Calculated properties

Within PBEsol, Zr6CdIn in No. 210 (2 + 2 superlattice) is found to have a calculated energy gap of 0.00 eV.
Within r²SCAN, ordered Ba0.75Sr0.25CaSn0.5Si0.5 in No. 6 (1 + 1 superlattice) is found to have an E_f of -0.67 eV per atom.
Ti3Ni in No. 223 was studied in r²SCAN, where its volume equals 14.9 Å3/atom.
Within MACE-MPA-0+D3(BJ) (machine-learned potential), RbKH2S2O6 in P1 (1 + 1 superlattice) is found to have an elastic Debye temperature θ_D of 282.3 K.
Within r²SCAN, NbMoN in P4/nmm is found to have a volume of 12.4 Å3/atom.
Ni8N in No. 225 was studied in PBEsol, where its DOS within ~0.4 eV of E_F equals 1.503 states/eV per atom, its spin polarization near E_F equals -32.29 % and its maximum site-projected spin moment equals 0.622 μ_B.
LiHg2InSe2S2 in No. 81 (2 + 2 superlattice) was studied in rSCAN, where its E_f equals -0.65 eV per atom.
MgAl2Se2S2 in No. 81 (2 + 2 superlattice) was studied in PBEsol, where its E_f equals -1.07 eV per atom.
ZrVTe4 in No. 164 (2 + 2 superlattice) was studied in r²SCAN+rVV10, where its net spin moment equals 0.22 μB/atom.
Co2CuAl2 in No. 107 was studied in PET-OMat-S (machine-learned potential), where its volume equals 11.8 Å3/atom.
ordered Hg0.5Zn0.25Cd0.25S in No. 8 (1 + 1 superlattice) was studied in r²SCAN, where its E_f equals -0.53 eV per atom.
BaCoRhAsP in No. 21 (1 + 1 superlattice) was studied in r²SCAN, where its calculated energy gap equals 0.00 eV.
NaLiPbGeBr3Cl3 in No. 146 (1 + 1 superlattice) was studied in rSCAN, where its electron effective mass equals 0.93 m_e.
Within r²SCAN, Pt4CoNi in No. 123 (1 + 1 superlattice) is found to have a DOS within ~0.4 eV of E_F of 0.856 states/eV per atom, a spin polarization near E_F of -51.01 %, a maximum site-projected spin moment of 2.250 μ_B and an element-resolved orbital moment for the most magnetic element of 0.068 μ_B.
VWO4 in No. 31 (2 + 2 superlattice) was studied in r²SCAN, where its DOS within ~0.4 eV of E_F equals 0.363 states/eV per atom, its spin polarization near E_F equals 43.70 % and its maximum site-projected spin moment equals 1.465 μ_B.
Within MS-B86bl, RhPt2 in No. 139 (remark: doubtful: it includes the strain energy of another functional's geometry) is found to have an E_f of -0.01 eV per atom.
ordered GaP0.5Sb0.25As0.25 in No. 8 (1 + 1 superlattice) was studied in r²SCAN, where its calculated density equals 4.880 g/cc, its average nearest-neighbor distance equals 2.415 Å, its length of lattice vector a equals 14.90 Å, its unit-cell parameter b equals 4.000 Å, its lattice constant c equals 6.930 Å and its β (conventional cell) equals 117.7 deg.
Within PBEsol, YLuBi2O8 in No. 2 (2 + 2 superlattice) is found to have an elastic Debye temperature θ_D of 366.3 K.
Within PET-MAD-S 1.6 (machine-learned potential), BaAlSnH in No. 156 is found to have a stiffness matrix element C44 of 33.53 GPa, a Poisson's ratio (Voigt–Reuss–Hill average) of 0.207, a polycrystalline longitudinal sound velocity of 4.136 km s⁻¹, a transverse sound velocity v_t of the polycrystalline aggregate of 2.513 km s⁻¹ and an elastic Debye temperature θ_D of 285.2 K.
ordered Ba0.5Sr0.5Mg3Ag2 in No. 47 (1 + 1 superlattice) was studied in LAK, where its calculated energy gap equals 0.00 eV.
Within rev-vdW-DF2, a sheet of PbZnSe2 (two layers, parallel, Se over Se) (remark: doubtful) is found to have a WF of 2.93 eV.
As measured, NiO (Fm-3m) has a shear modulus of 90.8 GPa (at 298 K, from the elastic constants) and a Young's modulus of 220 GPa (298 K, fully dense). Within r²SCAN, NiO in P42/mmc is found to have a shear modulus (VRH average) of 62.96 GPa, an E_VRH of 172.1 GPa, a stiffness matrix element C11 of 328.7 GPa, a stiffness matrix element C12 of 94.64 GPa, a stiffness matrix element C13 of 166.4 GPa and a stiffness matrix element C33 of 495.2 GPa.
AuCd-type MoPt was studied in r²SCAN, where its volume equals 15.1 Å3/atom.
Within r²SCAN, Zn2InGaP2O2 in Pm (2 + 2 superlattice) is found to have a DOS within ~0.4 eV of E_F of 0.076 states/eV per atom.